| crystal | symmetry | case | method | remark | mean atomic volume [Å3/atom] | measured |
|---|---|---|---|---|---|---|
| RuZrBa2O6 | P4/mmm, no. 123 | - | SevenNet-l3i5 (machine-learned potential) | - | 14 | - |
| TiZrPb2O6 | I4/m, no. 87 | - | PBE | - | 13 | - |
| CdGeBi4P2 | P-6m2 | at 3 GPa | PBEsol | - | 25 | - |
| cubic BN | - | - | PBEsol | - | 6 | volume 5.91 Å³/atom (diffraction) |
| Al3Ni2Ti | P-3m1, no. 164 | - | EAM (force field) | doubtful: it relaxed to a cell whose proportions differ from the given one's by over 8% | 15 | - |
| HfTi2ZrN4 | P3m1 | at 4.5 GPa | PBE | - | 11 | - |
| NbC | P6_3/mmc, no. 194 | - | r²SCAN | - | 13 | NbC (Fm-3m): volume 11.16 Å³/atom (diffraction) |
| TaSTe | F-43m, no. 216 | - | SevenNet-0 (machine-learned potential) | - | 25 | - |
| AlGaIn2O6 | R3, no. 146 | at 2.5 gigapascals | PBE | - | 11 | - |
| NiCo8W2Ta | Pmm2, no. 25 | - | PBE | - | 12 | - |
| NiCu3Na4F12 | Im-3m, no. 229 | - | PBE+U | - | 13 | - |
| AlGaN2 | P3m1, no. 156 | - | MACE-MPA-0 (machine-learned potential) | - | 11 | - |
| Mn2Sm2O7 | Fd-3m, no. 227 | - | PBE+U | - | 12 | - |
| cubic PbCsI3 | - | at 2 gigapascals | PBEsol | - | 45 | PbCsI3 (Pnma) at ambient pressure: volume 44.51 Å³/atom (295 K, diffraction) |
| Pb5Se4Te | C2/m, no. 12 | at 0.5 gigapascals | r²SCAN | - | 30 | - |
| TiNbVN3 | Imm2 | - | SevenNet-l3i5 (machine-learned potential) | - | 10 | - |